DFT results

CaMg2Ag2 (space group I4/mmm), +2% biaxial strain in the (100) plane, other dimensions held by r2SCAN (remark: without LO-TO splitting) -> top optical phonon 264 cm⁻¹
IrAgCu2 (space group P4/mmm) by HISS (remark: without LO-TO splitting) -> top optical phonon 218 cm⁻¹
tetragonal Ga5HfZr2 (space group I4mm) by PBEsol (remark: without LO-TO splitting) -> top optical phonon 258 cm⁻¹
rhombohedral NbAu3Se3Te (space group R3m) by r2SCAN (remark: without LO-TO splitting) -> top optical phonon 272 cm⁻¹
cubic PtAl3 (space group Pm-3m) by PBEsol (remark: without LO-TO splitting) -> top optical phonon 347 cm⁻¹
Ca4SSe3 (space group P4/mmm) by r2SCAN (remark: without LO-TO splitting) -> top optical phonon 266 cm⁻¹
orthorhombic SiGe (space group Fmmm) by Tersoff (force field) (remark: doubtful: it relaxed to a cell whose proportions differ from the given one's by over 8%; without LO-TO splitting) -> top optical phonon 526 cm⁻¹ [measured: Si0.5Ge0.5 (diamond-type random alloy, Fd-3m): highest zone-centre phonon 490 cm⁻¹ (film, 300 K, Raman scattering)]
rhombohedral Zn2RbBO3Cl2 (space group R32) by r2SCAN+D4 (remark: without LO-TO splitting) -> top optical phonon 1267 cm⁻¹
CaHgI2 (space group R-3m) by rev-vdW-DF2 (remark: without LO-TO splitting) -> top optical phonon 219 cm⁻¹
rhombohedral Sn3Mg2S5 (space group R-3m) by PBEsol (remark: without LO-TO splitting) -> top optical phonon 322 cm⁻¹
tetragonal Bi5In2Ga3 (space group I-4m2), +1.6% biaxial strain in the (100) plane by PBEsol (remark: without LO-TO splitting) -> top optical phonon 176 cm⁻¹
tetragonal strontium selenate (SrSeO4) (space group I4_1/a), -2.25% biaxial strain in the (001) plane by r2SCAN+D4 (remark: without LO-TO splitting) -> top optical phonon 898 cm⁻¹
antifluorite dimagnesium carbide, +3% biaxial strain in the (001) plane, other dimensions held by SevenNet-0+D3(BJ) (machine-learned potential) (remark: without LO-TO splitting) -> top optical phonon 465 cm⁻¹
hexagonal titanium monosulfide (TiS) (space group P-6m2), +2.25% shear strain between [1-100] and [0001] by r2SCAN (remark: without LO-TO splitting) -> top optical phonon 384 cm⁻¹
δ-molybdenum mononitride (space group P6_3mc) by MACE-MPA-0 (machine-learned potential) (remark: without LO-TO splitting) -> top optical phonon 657 cm⁻¹
tetragonal Ga5N2As3 (space group I-4m2) by PET-OMat-S (machine-learned potential) (remark: without LO-TO splitting) -> top optical phonon 454 cm⁻¹